We ran r²SCAN+rVV10 on Bi2SnGa2 (I4/mmm) and found that its modulus of elasticity in shear is 12 GPa and its tensile modulus is 34 GPa. When Al3Zr10Sb3 (P-62m) is calculated with DFT-r2SCAN, the mean atomic volume is 22 Å³/atom. We ran DFT-r2SCAN on Y4P3 (R-3m) and found that its net magnetization is 0.0 μB/atom. We ran DFT-r2SCAN on a (20-21)-oriented Al3Ir surface (P63/mmc) and found that its surface energy is 1.4 J/m^2. When the (111) surface of Al11Se16 (P-4m2) is calculated with DFT-r2SCAN, the surface energy is 0.3 J/m^2. When HgMg3O4 (Pmn21) is calculated with r²SCAN+rVV10, the mean atomic volume is 13 Å³/atom. We ran DFT-r2SCAN on KAg3Zn2 (Cmcm) and found that its mean atomic volume is 22 Å³/atom. We ran strained cells' stresses (r²SCAN) on CdBeGe2P4 (I-4) and found that its P-wave modulus M as provided to AMSET is 150 GPa. When a (001)-oriented BiSr4NTe surface (P4/nmm) is calculated with r²SCAN+rVV10, the ionization potential (IP) is 3.2 eV. We ran DFT-r2SCAN on AlN (F-43m) and found that its mass density is 3.27 g/cm³ and its cohesive energy Ec is 5.81 eV per atom. In experiments on AlN (point group 6mm, P63mc), the density is 3.26 g/cm³. In experiments on AlN (wurtzite, P63mc), the cohesive energy is 5.8 eV per atom. When TlIBr (I4/mmm) is calculated with DFT-HSE06, the calculated direct gap Eg^dir is 2.60 eV. We ran r²SCAN, with independent particles on Sc2Mg2Zr (I4/mmm) and found that its thin-film extinction coefficient (k) at λ = 193 nm is 1.83 and its n_film(193 nm) is 0.66. We ran DFT-r2SCAN on a (201)-oriented Pt8Si2B surface (C2/m) and found that its surface energy is 1.8 J/m^2. When GaHf4Ge (I422) is calculated with the bands' velocities (r²SCAN, with PBEsol's spin-orbit correction), the plasma frequency (r2SCAN, with any SOC correction) is 3.53 eV. When HgCd4Te5 (R3m) is calculated with DFT-r2SCAN, the clamped-ion dielectric permittivity ε(∞) is 8.78, the lowest zone-centre optical mode frequency is 18 cm^-1 and the highest vibrational frequency is 160 cm^-1. We ran DFT-r2SCAN on a (201)-oriented Cu4Gd4Cs2S9 surface (C2/m) and found that its surface energy is 0.6 J/m^2. We ran r²SCAN+rVV10 on Pb2SO4F2 (C2/c) and found that its net magnetization is 0.0 μB/atom. We ran r²SCAN+rVV10 on TlTeI3 (P1) and found that its net magnetization is 0.0 μB/atom. When NbGaO4 (C2/m) is calculated with DFT-r2SCAN, the formation energy is -2.6 eV per atom. We ran DFT-r2SCAN on a (210)-oriented GaFeMn surface (Pnma) and found that its surface energy is 1.7 J/m^2. When a (0001)-oriented GaTa3C2 surface (P63/mmc) is calculated with DFT-r2SCAN, the surface energy is 2.6 J/m^2. When rock-salt TaC (Fm-3m) is calculated with DFT-PBEsol, the bulk elastic modulus is 346 GPa. When it is measured, the bulk modulus is 330 GPa. We ran DFT-HSE06 on K3TbP2O8 (P21/m) (remark: 4f levels left out) and found that its calculated direct gap Eg^dir is 7.06 eV and its calculated Eg (with SOC) is 6.99 eV. When Ti3O2 (R-3c) is calculated with DFT-r2SCAN, the net magnetization is 0.0 μB/atom. We ran DFT-r2SCAN on GaSrGe (P63/mmc) and found that its logarithmic average phonon frequency ω_log in r2SCAN is 10.5 meV, its λL (clean limit, r2SCAN) is 91 nm, its r2SCAN superconducting coherence length in the clean limit is 105 nm, its r2SCAN superconducting gap anisotropy on the Fermi surface is 38 % and its twice the first moment of the Eliashberg function α²F(ω) in r2SCAN is 111 meV². When a (213)-oriented Cr5B2P surface (I4/mcm) is calculated with DFT-r2SCAN, the surface energy is 2.5 J/m^2. We ran r²SCAN+rVV10 on BiCdP (C2) (remark: without scattering by electrons) and found that its r2SCAN-BTE κl ∥ a at room temperature is 1.91 W/(m·K), its b-axis κl at room temperature obtained by solving the BTE with the r²SCAN functional is 1.26 W/(m·K), its κL,c(300 K) from DFT (r2SCAN) + phonon BTE is 2.05 W/(m·K), its lattice contribution to the thermal conductivity at room temperature (directional average, single isotope per element, r2SCAN + BTE) is 1.66 W/(m·K) and its maximum directional lattice thermal conductivity at room temperature from the Boltzmann transport equation with r2SCAN is 2.21 W/(m·K). We ran anisotropic Eliashberg theory in r²SCAN on IrHfSi (Pnma) and found that its Tc within anisotropic Migdal-Eliashberg theory at the r2SCAN level is 7.1 K. Experimentally, it has a superconducting temperature of 3.5 K (C37 (Co2Si type)). We ran r²SCAN0 on cristobalite-type BPO4 (I-4) and found that its clamped-ion dielectric permittivity ε(∞) is 2.42, its lowest zone-centre optical mode frequency is 241 cm^-1 and its frequency of the highest optical mode at the Γ point (LO–TO splitting included) is 1323 cm^-1. Measurements on it find an electronic permittivity of 2.7 (tetragonal I-4, single crystal, in the basal plane, 300 K, FTIR reflectivity). When wurtzite-stannite MgCu2SiSe4 is calculated with DD-RSH-CAM with spin-orbit coupling, the calculated bandgap is 2.7 eV. When CaBi2 (Cmcm) is calculated with r²SCAN+rVV10, the bulk elastic modulus is 43 GPa. When VTi2Ge2 (P4/mbm) is calculated with DFT-r2SCAN, the maximum local moment m_max is 1.06 Bohr magnetons, the volume magnetization μ0M is 0.00 T, the magnitude of the spin polarization at the Fermi level is 0.00 % and the ferromagnetic stabilization energy relative to the lowest competing magnetic order is -14 meV per magnetic atom.